First-principles data

| compound | symmetry | system | method | remark | volume [Å3/atom] | observed |
|---|---|---|---|---|---|---|
| Ru₂BiKO₆ | No. 44 | - | PBEsol | doubtful | 12 | - |
| TaAgO₃ | No. 221 | - | PBEsol | - | 12 | TaAgO3 (R3c): volume = 12.10 Å³/atom (diffraction) |
| cubic Laves phase LaAl2 | Fd-3m | - | PET-OMat-S (machine-learned potential) | - | 23 | - |
| ZrTiGe2Si2 | F222 | -1.5% biaxial strain in the (001) plane | PBEsol | - | 16 | - |
| Zr2TiVC4 | Pmmm | +3% uniaxial strain along [100] | PBE | - | 12 | - |
| VSr₂ScO₆ | No. 123 | external pressure of 6 GPa | PBEsol | - | 12 | - |
| ordered Ba₀.₅Sr₀.₅FBr | No. 166 | - | vdW-DF-C09 | - | 26 | - |
| RuCo2PdSi8 | P4/mmm | - | PBE | - | 14 | - |
| NiPdPtFe | No. 65 | ε_biax = +1.5% in the (001) plane | PET-OMat-S (machine-learned potential) | - | 14 | - |
| BiMnS₃ | No. 12 | - | LDA | - | 20 | - |
| 2H-SiC | - | ε_biax = -0.75% in the (101̄0) plane | Vashishta (force field) | - | 10 | unstrained SiC (P63mc): volume = 10.34 Å³/atom (diffraction) |
| LiTaO3 | Amm2 | - | LDA | - | 12 | LiTaO3 (R3c): volume = 10.56 Å³/atom (diffraction) |
| SnS2 | Fd-3m | - | PBEsol | - | 23 | - |
| ordered InAs₀.₅Sb₀.₅ | No. 8 | - | PET-OMat-S (machine-learned potential) | - | 26 | - |
| InHF | No. 216 | - | SevenNet-0 (machine-learned potential) | - | 14 | - |
| SnHf₂O₆ | No. 139 | external pressure of 4 GPa | r2SCAN | - | 11 | - |